DFT results

When LiBi (P4/mmm) is calculated with r2SCAN + spin-orbit coupling (remark: not checked against measurements), the λ is 0.696, the electron–phonon transport coupling parameter λ_tr for current along a is 0.825, the transport electron-phonon coupling constant λ_tr along c is 0.690 and the ω_log is 7.64 meV. Experiment gives it an electron–phonon coupling constant of 0.66 (by McMillan's formula, inverted McMillan formula).
When the gas-phase dissociative ionization e⁻ + SiMe3(NHtBu) → SiMe2(NHtBu) + CH3⁺ + 2 e⁻ is calculated with r2SCAN-D4//ωB97X-D3(BJ) (remark: not checked against measurements), the 0 K thermochemical threshold energy is 13.69 eV.
We ran r2SCAN+rVV10 on the reaction O-Hf(NEt2)3* + NH3 → O-Hf(NH2)(NEt2)2* + HNEt2 (co-reactant's ligand exchange; following O-H* + Hf(NEt2)4 → O-Hf(NEt2)3* + HNEt2; the grafted Hf is bonded to one O and one OH of the surface) on α-cristobalite SiO2(101) with 4.9 single silanols per nm² (1.63 nm² cell) (remark: this method missed its lab check on barriers; a higher saddle may lie on the way; a lower path may exist) and found that its transition-state energy relative to the adsorbed state is 1.15 eV, its ΔE‡ measured from the infinitely separated reactants is 0.42 eV and its backward barrier from the adsorbed products is 0.54 eV.
When the gas-phase dissociative ionization e⁻ + AlMe(acac) → AlMe⁺ + acac + 2 e⁻ (acac: acetylacetonato) is calculated with r2SCAN-D4//ωB97X-D3(BJ) (remark: not checked against measurements), the 0 K thermochemical threshold energy is 11.87 eV.